r2SCAN+rVV10 predicts that Cr2AlC MAX phase (space group P63/mmc, no. 194) has a lattice constant a of 2.845 Å and a lattice constant c of 12.768 Å. When it is measured, a = 2.86, c = 12.82 Å (H phase).
RPBE predicts that RbPb2Br5 (space group I4/mcm) has a lattice constant a of 8.884 Å and a lattice constant c of 16.332 Å. In the lab, it shows a = 8.43, c = 14.5 Å (K3_4).
vdW-DF3-opt2 predicts that Cs2NaBiCl6 (space group Fm-3m) has a lattice constant a of 10.779 Å. Experiment gives Cs2NaBiCl6 (Fm-3m) a = 10.839 Å (cubic double perovskite, single crystal, 300 K, X-ray diffraction).
rev-vdW-DF2 predicts that alpha-ZrSi (space group Pnma, no. 62) has a lattice constant a of 7.000 Å, a lattice constant b of 3.789 Å and a lattice constant c of 5.309 Å. In experiments on ZrSi (Pnma), a = 6.968, b = 3.778, c = 5.291 Å (diffraction, on the paper's own axes).
LAK predicts that monoclinic sodium titanium oxide (Na2Ti6O13) (space group C2/m, no. 12) has a lattice constant a of 15.179 Å, a lattice constant b of 3.733 Å, a lattice constant c of 9.274 Å and a cell angle β of 98.74 degrees.
r2SCAN+D3 predicts that orthorhombic LiClO4 (space group Pnma, no. 62) has a lattice constant a of 8.618 Å, a lattice constant b of 6.684 Å and a lattice constant c of 4.783 Å. Experimentally, it has a = 8.645, b = 6.851, c = 4.825 Å (173 K, diffraction, on the paper's own axes).
AM05 gives orthorhombic Zn2PN3 (space group Cmc21, no. 36) a lattice constant a of 9.299 Å, a lattice constant b of 5.433 Å and a lattice constant c of 4.938 Å. Measurements on it find a = 9.418, b = 5.44, c = 4.948 Å (powder X-ray diffraction, on the paper's own axes).
LDA predicts that B11 ZrAg (space group P4/nmm) has a lattice constant a of 3.416 Å and a lattice constant c of 6.449 Å. Experimentally, it has a = 3.471, c = 6.603 Å (B11).
PBEsol gives CdSc2S4 (space group Fd-3m) a lattice constant a of 10.668 Å. Experiment gives CdSc2S4 (Fd-3m) a = 10.726 Å (experimental value from ICSD).
optB86b-vdW predicts that malayaite (CaSnSiO5) has a lattice constant a of 6.695 Å, a lattice constant b of 8.955 Å, a lattice constant c of 7.165 Å and a cell angle β of 113.30 degrees. Experiment gives it a = 6.668 Å (X-ray diffraction, on the paper's own axes).
vdW-DF3-opt2 predicts that L12 Cu3Au has a lattice constant a of 3.753 Å. Measurements on it find a = 3.748 Å (Cu3Au I, 291 K, X-ray diffraction).
MS2 predicts that hexagonal iridium silicide (IrSi3) (space group P63mc, no. 186) has a lattice constant a of 4.734 Å and a lattice constant c of 6.267 Å. In experiments on IrSi3 (P63mc), a = 4.35, c = 6.63 Å (hexagonal).
PBE+D3 predicts that 2H-SnS2 (space group P-3m1) has a lattice constant a of 3.669 Å and a lattice constant c of 5.806 Å. When it is measured, a = 3.651, c = 5.904 Å (hexagonal, single crystal, halogen-free vapor transport, slightly sulfur deficient, X-ray diffraction).
r2SCANh predicts that scheelite-type BaWO4 (space group I41/a, no. 88) has a lattice constant a of 5.642 Å and a lattice constant c of 12.654 Å. In experiments on BaWO4 (I41/a), a = 5.64, c = 12.7 Å (tetragonal).
PBE gives rhombohedral BiI3 a lattice constant a of 7.837 Å and a lattice constant c of 23.378 Å. Measurements on it find a = 7.525, c = 20.72 Å (rhombohedral layered, hexagonal setting, X-ray diffraction).
HSE06 gives α-Sn a lattice constant a of 6.558 Å. In experiments on Sn (Fd-3m), a = 6.47 Å (α).